Simulation summary

antifluorite Na2Se (No. 225)
functional: DFT (PBEsol)
lattice constant a: 6.767 Å
theoretical density: 2.678 g/cm³
average distance from each atom to its closest neighbor: 2.930 Å
avg. distance from Na to its 4 NNs: 2.930 Å
lab value: a = 6.823 Å (antifluorite), density = 2.625 g/cm³ (283 K)

TiRb2Cl4Br2 (No. 139), +0.8% equibiaxial strain in (001)
functional: hybrid DFT (HSE06)
lattice constant a: 7.378 Å
cell parameter along the c axis: 10.34 Å
theoretical density: 3.070 g/cm³
average distance from each atom to its closest neighbor: 2.676 Å
smallest first-neighbour distance of chlorine: 2.334 Å
maximum first-shell bond length around chlorine: 2.334 Å

CoTaGe (No. 129), ε_[001] = +1.5%, uniaxial
functional: DFT (r2SCAN)
lattice constant a: 3.656 Å
cell parameter along the c axis: 6.297 Å
theoretical density: 12.33 g/cm³
average distance from each atom to its closest neighbor: 2.467 Å
smallest first-neighbour distance of tantalum: 2.651 Å
maximum first-shell bond length around tantalum: 2.785 Å

Hg2SnSiAs4 (I-4), +1% biaxial strain in the (001) plane
functional: DFT (r2SCAN)
lattice constant a: 6.085 Å
cell parameter along the c axis: 11.43 Å
theoretical density: 6.650 g/cm³
average distance from each atom to its closest neighbor: 2.484 Å
smallest first-neighbour distance of tin: 2.634 Å
maximum first-shell bond length around tin: 2.634 Å

In4V2Hf (No. 139)
functional: DFT (r2SCAN)
lattice constant a: 6.982 Å
cell parameter along the c axis: 5.524 Å
theoretical density: 9.122 g/cm³
average distance from each atom to its closest neighbor: 2.828 Å
avg. distance from In to its 9 NNs: 2.877 Å

Tl3In2Cl2Br3 (Cm), -1.2% biaxial strain in the (001) plane
functional: hybrid DFT (HSE06)
lattice constant a: 15.38 Å
b lattice parameter: 4.639 Å
cell parameter along the c axis: 11.66 Å
theoretical density: 5.300 g/cm³
average distance from each atom to its closest neighbor: 3.273 Å
smallest first-neighbour distance of indium: 3.228 Å

beta-SrCN2 (R-3m), at 4 GPa
functional: DFT (PBEsol)
lattice constant a: 3.841 Å
cell parameter along the c axis: 14.99 Å
theoretical density: 3.319 g/cm³
average distance from each atom to its closest neighbor: 1.563 Å
smallest first-neighbour distance of nitrogen: 1.233 Å
maximum first-shell bond length around nitrogen: 1.233 Å
lab value: SrCN2 (R-3m) at ambient pressure: a = 3.973, c = 15.028 Å (293 K, diffraction)

BeK2GeTe4 (No. 82), +1% equibiaxial strain in (001)
functional: DFT (r2SCAN)
lattice constant a: 7.832 Å
cell parameter along the c axis: 8.893 Å
theoretical density: 4.080 g/cm³
average distance from each atom to its closest neighbor: 2.755 Å
smallest first-neighbour distance of tellurium: 2.461 Å
maximum first-shell bond length around tellurium: 2.625 Å

AlIn2As2Sb (No. 44)
functional: DFT (r2SCAN)
lattice constant a: 4.312 Å
b lattice parameter: 4.342 Å
cell parameter along the c axis: 18.36 Å
theoretical density: 5.103 g/cm³
average distance from each atom to its closest neighbor: 2.606 Å

K5H3F2 (No. 12)
functional: DFT (r2SCAN)
lattice constant a: 12.87 Å
b lattice parameter: 3.885 Å
cell parameter along the c axis: 9.519 Å
theoretical density: 1.895 g/cm³
average distance from each atom to its closest neighbor: 2.709 Å
interaxial angle β in the conventional cell: 119.4 °

AgF (No. 194), +2.4% equibiaxial strain in (0001)
functional: DFT (r2SCAN)
lattice constant a: 3.230 Å
cell parameter along the c axis: 6.404 Å
theoretical density: 7.281 g/cm³
average distance from each atom to its closest neighbor: 2.458 Å
smallest first-neighbour distance of fluorine: 2.458 Å
maximum first-shell bond length around fluorine: 2.458 Å
lab value: unstrained AgF (Fm-3m): density = 7.076 g/cm³ (293 K)

Nb4N5 (I4/m), +1.6% biaxial strain in the (001) plane
functional: DFT (r2SCAN)
lattice constant a: 6.993 Å
cell parameter along the c axis: 4.245 Å
theoretical density: 7.065 g/cm³
average distance from each atom to its closest neighbor: 2.114 Å
smallest first-neighbour distance of niobium: 2.097 Å
maximum first-shell bond length around niobium: 2.269 Å
lab value: unstrained Nb4N5 (I4/m): a = 6.853, c = 4.27 Å (powder)

NaLiBe2As2 (P-3m1)
functional: DFT (PBEsol)
lattice constant a: 3.794 Å
cell parameter along the c axis: 8.089 Å
theoretical density: 3.257 g/cm³
average distance from each atom to its closest neighbor: 2.447 Å

Cd4BeTe5 (No. 82)
functional: DFT (r2SCAN)
lattice constant a: 10.04 Å
cell parameter along the c axis: 6.389 Å
theoretical density: 5.651 g/cm³
average distance from each atom to its closest neighbor: 2.650 Å
avg. distance from Cd to its 4 NNs: 2.836 Å

Al2Co2Si (No. 164)
functional: DFT (r2SCAN)
lattice constant a: 3.861 Å
cell parameter along the c axis: 4.906 Å
theoretical density: 5.242 g/cm³
average distance from each atom to its closest neighbor: 2.367 Å

Mg3Rb2GeP4 (No. 21)
functional: DFT (r2SCAN)
lattice constant a: 5.989 Å
b lattice parameter: 14.33 Å
cell parameter along the c axis: 5.993 Å
theoretical density: 2.843 g/cm³
average distance from each atom to its closest neighbor: 2.694 Å
avg. distance from Rb to its 20 NNs: 3.998 Å

AlHg2CuSe4 (No. 82)
functional: DFT (r2SCAN)
lattice constant a: 5.914 Å
cell parameter along the c axis: 11.54 Å
theoretical density: 6.645 g/cm³
average distance from each atom to its closest neighbor: 2.479 Å

Si2Te (No. 63), pressurized to 8 GPa
functional: r2SCAN+rVV10
lattice constant a: 3.819 Å
b lattice parameter: 18.88 Å
cell parameter along the c axis: 3.753 Å
theoretical density: 4.512 g/cm³
average distance from each atom to its closest neighbor: 2.362 Å
smallest first-neighbour distance of tellurium: 2.487 Å

Pt2Ta (No. 63)
functional: DFT (PBEsol)
lattice constant a: 8.390 Å
b lattice parameter: 4.799 Å
cell parameter along the c axis: 4.724 Å
theoretical density: 19.94 g/cm³
average distance from each atom to its closest neighbor: 2.707 Å
smallest first-neighbour distance of platinum: 2.707 Å
lab value: a = 8.403, b = 4.785, c = 4.744 Å (diffraction, on the paper's own axes)

InCdAsS (No. 160)
functional: hybrid DFT (HSE06)
lattice constant a: 4.253 Å
cell parameter along the c axis: 20.75 Å
theoretical density: 5.123 g/cm³
average distance from each atom to its closest neighbor: 2.571 Å
smallest first-neighbour distance of arsenic: 2.602 Å
maximum first-shell bond length around arsenic: 2.631 Å

chalcopyrite ZnGeSb2
functional: DFT (r2SCAN)
lattice constant a: 6.118 Å
cell parameter along the c axis: 12.17 Å
theoretical density: 5.565 g/cm³
average distance from each atom to its closest neighbor: 2.637 Å
avg. distance from Ge to its 4 NNs: 2.659 Å

WY6O12 (No. 148), ε_[0001] = -1.2%, uniaxial
functional: hybrid DFT (HSE06)
lattice constant a: 9.775 Å
cell parameter along the c axis: 9.198 Å
theoretical density: 5.951 g/cm³
average distance from each atom to its closest neighbor: 2.087 Å
smallest first-neighbour distance of tungsten: 1.925 Å
maximum first-shell bond length around tungsten: 1.925 Å
lab value: unstrained WY6O12 (Fm-3m): density = 6000 kg/m³; unstrained WY6O12 (R-3): a = 9.751, c = 9.309 Å (diffraction)

Al3N2As (P3m1)
functional: DFT (r2SCAN)
lattice constant a: 3.317 Å
cell parameter along the c axis: 8.612 Å
theoretical density: 3.722 g/cm³
average distance from each atom to its closest neighbor: 1.979 Å

Sn4S5Te3 (P3m1)
functional: rVV10
lattice constant a: 3.894 Å
cell parameter along the c axis: 24.71 Å
theoretical density: 5.207 g/cm³
average distance from each atom to its closest neighbor: 2.772 Å

Li2SrSiTe4 (No. 121), +1.6% equibiaxial strain in (001)
functional: hybrid DFT (HSE06)
lattice constant a: 7.573 Å
cell parameter along the c axis: 8.490 Å
theoretical density: 4.365 g/cm³
average distance from each atom to its closest neighbor: 2.715 Å
smallest first-neighbour distance of strontium: 3.496 Å
maximum first-shell bond length around strontium: 3.583 Å

AlB3N4 (No. 215), pressurized to 8 GPa
functional: DFT (r2SCAN)
lattice constant a: 3.793 Å
theoretical density: 3.512 g/cm³
average distance from each atom to its closest neighbor: 1.626 Å
smallest first-neighbour distance of boron: 1.607 Å
maximum first-shell bond length around boron: 1.607 Å
change in cell volume: -2.341 %

MoPt3 (P63/mmc)
functional: DFT (r2SCAN)
lattice constant a: 5.526 Å
cell parameter along the c axis: 4.613 Å
theoretical density: 18.55 g/cm³
average distance from each atom to its closest neighbor: 2.707 Å
avg. distance from Mo to its 12 NNs: 2.772 Å

SnSSe (No. 31)
functional: r2SCAN+D3(BJ)
lattice constant a: 3.746 Å
b lattice parameter: 6.471 Å
cell parameter along the c axis: 12.23 Å
theoretical density: 5.147 g/cm³
average distance from each atom to its closest neighbor: 2.615 Å

ZnTe (F-43m), +1% uniaxial strain along [111]
functional: DFT (r2SCAN)
lattice constant a: 6.125 Å
theoretical density: 5.578 g/cm³
average distance from each atom to its closest neighbor: 2.650 Å
smallest first-neighbour distance of tellurium: 2.650 Å
maximum first-shell bond length around tellurium: 2.660 Å
mean lateral strain ε_lat: -0.218 %
lab value: unstrained ZnTe (zincblende, F-43m): a = 6.104 Å (298 K), density = 5.636 g/cm³

InGaO3 (Cmc21)
functional: r2SCAN+D3(BJ)
lattice constant a: 3.259 Å
b lattice parameter: 14.71 Å
cell parameter along the c axis: 5.140 Å
theoretical density: 6.268 g/cm³
average distance from each atom to its closest neighbor: 1.909 Å
smallest first-neighbour distance of gallium: 1.806 Å

In2NaKBr4 (No. 10)
functional: DFT (r2SCAN)
lattice constant a: 7.856 Å
b lattice parameter: 4.528 Å
cell parameter along the c axis: 8.085 Å
theoretical density: 3.728 g/cm³
average distance from each atom to its closest neighbor: 3.166 Å
interaxial angle β in the conventional cell: 108.8 °

KCsSb2SSe3 (No. 1), -0.75% equibiaxial strain in (001)
functional: DFT (r2SCAN)
lattice constant a: 6.875 Å
b lattice parameter: 6.916 Å
cell parameter along the c axis: 7.148 Å
theoretical density: 3.890 g/cm³
average distance from each atom to its closest neighbor: 2.748 Å
smallest first-neighbour distance of cesium: 3.501 Å